Simulation summary

With HSE06, we obtain for CsCrI3 (space group C2/c) a calculated band gap of 2.22 eV.

With HSE06, we obtain for LiCuO2 (space group C2/m) a calculated band gap of 2.31 eV.

Calculations on Hg5O (space group R-3m) (no spin) with r2SCAN+rVV10 yield a calculated band gap of 0.00 eV.

With HSE06, we obtain for aphthitalite (K1.5Na0.5SO4) a calculated band gap of 7.46 eV.

Calculations on TcO2F3 (space group P21/c) with r2SCAN+rVV10 yield a calculated band gap of 3.10 eV.

With HSE06, we obtain for Cd1 Na2 S4 Ti1 (space group No. 82) a calculated band gap of 2.89 eV.

With HSE06, we obtain for Be2TiO4 (space group P21212) a calculated band gap of 4.52 eV.

With r2SCAN, we obtain for O4 Th1 Ti1 (space group No. 14) a calculated band gap of 3.37 eV.

With HSE06+D3, we obtain for Bi1 Br1 O1 (space group No. 63) a calculated band gap of 3.22 eV. In experiments on Bi1 Br1 O1 (P4/nmm), the band gap is 2.92 eV (experimental value quoted from Springer Materials).

With PBE, we obtain for CsICl2 (space group R-3m) a calculated band gap of 2.25 eV.

With HSE06, we obtain for Cl6 Pb2 Sr1 (space group No. 189) a calculated band gap of 4.11 eV.

With HSE06, we obtain for As1 Ge1 Sb1 (space group No. 62) a calculated band gap of 0.45 eV.